1. PtPdGeSi [Pm, no. 6], neutral vacant germanium site (next to 4 Pd, 2 Pt and 2 Si), cell size N_atoms = 32: DFT (LDA) mean outward shift of the defect site's first shell of neighbours -0.019 Å, largest shift of a host atom 0.092 Å
2. Al₃Ga₃As₄Sb₂ [Cm, no. 8]: AM05 mean electron effective mass 0.06 m_e
3. α-arsenic tritelluride: PBE+D3(BJ) volume 27.2 Å³/atom; vs measured: volume 28.47 Å³/atom (diffraction)
4. Mg₂ZnSi₃N₆ (010) [Cm, no. 8], film thickness 9.2 Å: HSE06@PBE calculated band gap 2.69 eV
5. As₄P [Cm, no. 8]: DFT-PBE density of states within about 0.4 eV of the Fermi level 0.129 states/eV per atom
6. lanthanum lutetium oxide (LaLuO₃) [P3̄m1, no. 164], neutral vacant lutetium site, cell size N_atoms = 30: DFT-r2SCAN net spin moment of the cell 3 μB, largest spin moment on one atom 0.291 μB
7. Ge₄SSe₃ [Pm, no. 6]: vdW-DF-cx (remark: doubtful: it includes the strain energy of another functional's geometry) formation energy -0.33 eV/atom
8. tritin tetroxide (Sn₃O₄) [P4₂/mbc, no. 135]: DFT-PBE mean electron effective mass 0.30 m_e
9. cesium triiodide (CsI₃) [Pnma, no. 62], (001) facet, film thickness 15.7 Å: PBE+D3(BJ) electron affinity 4.13 eV
10. cadmium(II) chloride (CdCl₂), substitutional antimony impurity at the cadmium site in a sheet, doped with 25% antimony: HSE06@PBE calculated widest gap near the Fermi level 1.878 eV, calculated gap between filled and empty levels 1.594 eV, net spin moment of the cell 1 μB, largest spin moment on one atom 0.347 μB
11. BiSbSe₃ [R3m, no. 160], sheet, 1 monolayer: PBE+D3(BJ) mean distance to the nearest neighbour 2.860 Å, height between the outermost atoms 6.974 Å, lattice constant a 4.064 Å
12. HfSeTe [P3m1, no. 156], sheet, 1 monolayer: DFT (LDA) (remark: doubtful: it includes the strain energy of another functional's geometry) formation energy -1.00 eV/atom
13. Si₅Ge₃Sn₂ [Cm, no. 8]: DFT-PBE lattice constant a 7.086 Å, lattice constant b 4.092 Å, lattice constant c 16.92 Å
14. Ti₃Ta₃Ru₄Cu₂ [P3̄m1, no. 164]: DFT-PBE volume 15.2 Å³/atom
15. β-lead monoxide, sheet, 1 monolayer: rVV10 electron affinity 2.35 eV
16. WMoSe₄ [P6̄m2, no. 187], neutral vacant selenium site (next to 3 Mo), vs. pure elements, 24 atoms/cell: PET-OMat-S (machine-learned potential) (remark: doubtful: it includes the strain energy of another functional's geometry) formation energy 2.85 eV